First-principles data

According to DFT (PBE), monoclinic LaAlTa2O8 (C2) ((100)-plane biaxial strain: +1%) has a maximum distance from Ta to its first-shell neighbors of 2.072 Å and an ε⊥ (normal to the (100) plane) of -0.421 %. At the r2SCAN+D3(BJ)-ATM level, orthorhombic BaCdOS (Cmcm) shows an effective mass of electrons of 0.26 m_e. According to HSEsol, monoclinic ZrWSb2O2 (Cm) has a calculated Eg of 0.00 eV. At the DFT (PBEsol) level, cubic Li3Hg (Pm-3m) shows a crystal density of 5.384 g/cm3, an average nearest-neighbor distance of 2.890 Å, a cell parameter a of 4.087 Å and a mean Li-site bond distance (CN = 12) of 2.890 Å. According to SevenNet-l3i5 (machine-learned potential), monoclinic SnGeSiO6 (P2) has a frequency of the lowest Γ-point optical mode (negative values denote imaginary frequencies) of -96.87 cm^-1. According to GFN1-xTB (tight binding), Th2S3-type Ti2O3 (Pnma) has a mean atomic volume of 8.9 Å^3/atom. In experiments on Ti2O3 (R-3c), the volume is 10.44 Å³/atom (diffraction). At the DFT (PBEsol) level, Cs2PbSe3 (Cmcm) (on the lattice of Cs2PbS3) shows an average nearest-neighbor distance of 2.885 Å and a Se-site bond distance averaged over the first neighbor shell of 2.702 Å. According to r2SCAN meta-GGA, orthorhombic VAsBr (Cmmm) (remark: doubtful: it includes the strain energy of another functional's geometry) has a formation energy per atom of -0.46 eV atom⁻¹. According to SevenNet-l3i5 (machine-learned potential), TiSi3O8 (P3m1) (+4.5% biaxial strain in the (10-10) plane) has an E_strained − E_unstrained of 42.58 meV atom⁻¹ and a ⟨σ∥⟩ (tension positive) of 8.009 GPa. At the r2SCAN meta-GGA level, BaSrZr2O6 (Cmcm) (+1.6% biaxial strain in the (001) plane) shows a calculated Eg of 3.87 eV. According to LDA (VWN), trigonal Ti2CrN3 (P-3m1) has a magnetic moment per atom of 0.30 μ_B/atom. According to SevenNet-l3i5+D3(BJ) (machine-learned potential), trigonal HfSn3S2Se6 (P3m1) (remark: without LO-TO splitting) has a highest optical phonon frequency at Γ of 303 cm^-1. At the PET-MAD-S 1.6 (machine-learned potential) level, orthorhombic Si4C (Imma) shows a mean atomic volume of 16.4 Å^3/atom. According to DFT (PBE), Mg6CuS7 (R-3m) has a maximum site-projected spin moment of 0.317 μ_B. At the DFT (PBEsol) level, hexagonal diamond Si (P63/mmc) shows a compression modulus of 94 GPa. When Si (diamond, Fd-3m) is measured, the bulk modulus is 98.8 GPa. According to DFT (PBEsol), tetragonal HfZrO4 (P-4m2) (uniaxial [001] strain of +1.2%) has a cell parameter a of 3.565 Å, a cell parameter along the c axis of 5.216 Å, a crystal density of 8.361 g/cm3, an average nearest-neighbor distance of 2.062 Å, a minimum first-shell distance around O of 2.057 Å and a maximum distance from O to its first-shell neighbors of 2.068 Å. According to r2SCAN meta-GGA, orthorhombic GaAl2Sb3 (Imm2) has a frequency of the lowest Γ-point optical mode (negative values denote imaginary frequencies) of 64.67 cm^-1. According to SevenNet-0 (machine-learned potential), hexagonal Ta3SnS6 (P63/mcm) ((11-20)-plane biaxial strain: -1%) has a mean atomic volume of 21.4 Å^3/atom. At the DFT (PBEsol) level, tetragonal BaAl2HfO6 (P4/mmm) (under 10 GPa) shows a calculated minimum vertical band gap of 2.573 eV. According to RPBE, trigonal Ta2WCo9 (P-3m1) (remark: doubtful: it includes the strain energy of another functional's geometry) has a formation energy per atom of -0.12 eV atom⁻¹. At the r2SCAN meta-GGA level, rhombohedral Cd3InAlO6 (R3m) shows an effective mass of electrons of 0.15 m_e. According to r2SCAN+D3(BJ), monoclinic W2Mo2S3Te5 (Pm) (uniaxial [100] strain of +0.75%) has a calculated Eg of 0.69 eV. At the HSE06@PBE level, tetragonal ZnCdTe2 (P-4m2) (under 4.5 GPa) shows a calculated Eg of 1.93 eV. According to SevenNet-l3i5 (machine-learned potential), trigonal In2PSb (P3m1) (uniaxial [0001] strain of +1%) has an E_strained − E_unstrained of 0.654 meV atom⁻¹ and a σ (uniaxial, tension positive) of 0.665 GPa.